Q: What does WC give for the (11-20) facet of ordered In0.5Al0.5P0.5Sb0.5 (P3m1, trigonal) (6.4 Å thick film)?
A: The ionisation energy is 5.00 eV.

Q: What does DFT-LDA give for a 2D form of Sb2Se2Te (R3m, rhombohedral) (3-layer-thick film) (remark: doubtful)?
A: The ionisation energy is 5.52 eV.

Task: estimate the SCAN result for the (001) facet of rock salt rubidium bromide (10.2 Å thick film).
Answer: ionisation energy 6.12 eV

In experiments on the (110) surface of GaP (F-43m), the ionisation energy is 5.95 eV ((110) face).
Q: What does GGA-PBEsol give for the (110) facet of zinc blende gallium monophosphide (F-43m, cubic) (7.8 Å thick film)?
A: The ionisation energy is 5.39 eV.

Task: estimate the DFT-LDA result for the (0001) facet of ilmenite-type magnesium metastannate (18.8 Å thick film).
Answer: ionisation energy 6.20 eV

Q: What does GGA-PBEsol give for a (001) surface slab of hafnium(IV) oxide (approximately 8 Å thick)?
A: The ionisation energy is 7.26 eV.

Experiment gives PbTe (Fm-3m) an ionisation energy of 5 eV (sum of gap and electron affinity).
Task: estimate the r²SCAN+rVV10 result for the (110) facet of lead monotelluride (Fm-3m, cubic) (9.0 Å thick film).
Answer: ionisation energy 4.92 eV

Task: estimate the PBE+D3(BJ) result for a 2D form of α-diarsenic triselenide (2-layer-thick film).
Answer: ionisation energy 5.10 eV

Task: estimate the DFT-LDA result for the (100) facet of GeSi2 (Imm2, orthorhombic) (H-terminated 7.8 Å slab).
Answer: ionisation energy 4.72 eV

Task: estimate the PBE+D4 result for the (11-20) surface of AgCuAl2O4 (P-6m2) (5.8 Å film).
Answer: ionisation energy 4.79 eV

Q: What does HSE06@PBE give for the (110) surface of ZrSiO4 (F-43m) (5.8 Å film)?
A: The ionisation energy is 6.68 eV.

Q: What does GGA-PBE give for the (001) facet of calcium magnesium silicide (Pnma, orthorhombic) (8.2 Å thick film)?
A: The ionisation energy is 2.70 eV.

Experimentally, Sn3N4 (Fd-3m) has an ionisation energy of 5.9 eV (film).
Q: What does RPBE give for the (0001) facet of beta-tritin tetranitride (P6_3/m, hexagonal) (5.2 Å thick film)?
A: The ionisation energy is 5.26 eV.

Q: What does r²SCAN give for the (001) facet of hafnium(IV) selenide (P2_1/c, monoclinic) (13.2 Å thick film)?
A: The ionisation energy is 5.63 eV.

Q: What does GGA-PBE give for the (100) facet of ordered Sn0.5Ge0.5O2 (P-42_1m, tetragonal) (9.2 Å thick film)?
A: The ionisation energy is 7.75 eV.

Q: What does HSE06@PBE give for the (110) facet of GeHfTe4 (Cmc2_1, orthorhombic) (11.5 Å thick film)?
A: The ionisation energy is 5.03 eV.

Task: estimate the revPBE+D3(BJ) result for an arsenic substitutional in a sheet of carbon (1-in-32 replacement) (remark: doubtful).
Answer: ionisation energy 4.17 eV

Q: What does BLYP give for the (10-10) facet of wurtzite copper monochloride (13.2 Å thick film)?
A: The ionisation energy is 5.21 eV.

Q: What does DFT-LDA give for a 2D form of Br6PbSn (R3, rhombohedral) (2-layer-thick film) (remark: doubtful)?
A: The ionisation energy is 6.85 eV.

Task: estimate the PBE+D3(BJ) result for a 2D form of HgPSe3 (C2/c, monoclinic) (1L).
Answer: ionisation energy 5.65 eV

Task: estimate the revPBE+D3(BJ) result for the (100) surface of InGa2As3 (Imm2) (8.1 Å film).
Answer: ionisation energy 4.80 eV

Task: estimate the GGA-PBEsol result for the (010) surface of MgSnO2 (P21/m) (5.3 Å film).
Answer: ionisation energy 4.51 eV

Q: What does GGA-PBEsol give for the (001) facet of ordered Hf0.5Ti0.5O2 (C2/m, monoclinic) (21.7 Å thick film)?
A: The ionisation energy is 6.85 eV.

Q: What does GGA-PBEsol give for the (11-20) facet of trimagnesium diphosphide (P-3m1, trigonal) (6.2 Å thick film)?
A: The ionisation energy is 4.66 eV.